Simulation summary

Crystal	Symmetry	Case	Functional	Remark	V/N [Å^3/atom]	measured
Be1 Mg1 Pb1 Sn1 Te4	P2/m	-	PBEsol	-	27.0	-
Zn2Pb3S3Se2	R-3m	-	HSE06	-	23.2	-
Ga3 In1 P2 Sb2	P3m1	biaxial ε_∥ = -1.5%, (0001) plane	HSE06	-	25.3	-
AgGa7	Fm-3m	-	PBEsol	-	17.4	-
C3 Ge1 Si2 Sn1 Ta1	Cm	-	HSE12s	-	15.1	-
Ru1 Ti1 W2	Immm	-	HSE06	-	15.1	-
Ge5SnS5Te	P3m1	-	r2SCAN	doubtful: it relaxed to a cell whose proportions differ from the given one's by over 8%	25.8	-
Hf3TiIn	Imm2	+3% uniaxial strain along [100]	r2SCAN	-	21.2	-
alpha-BeO	-	biaxial ε_∥ = -1%, (10-10) plane	PET-MAD-S 1.6 (machine-learned potential)	-	6.7	unstrained BeO (P63mc): volume 6.90 Å³/atom (diffraction)
O4 Si1 Ti1	F-43m	-	mBEEF	-	20.2	-
Ag1 Al1 Ni2 O4	I-42m	-	PBEsol	-	11.5	-
Ba8 P3 Sb1	Amm2	-	HSE06	-	37.9	-
Bi2 Cs1 Na5	P3m1	-	PBEsol	-	36.4	-
BaRhZn2	R3m	-	r2SCAN	-	23.6	-
Al2 La2 S3 Se1	Cm	-	BEEF-vdW	-	23.5	-
As2 La1 Pt2	I4/mmm	-	LDA	-	19.5	-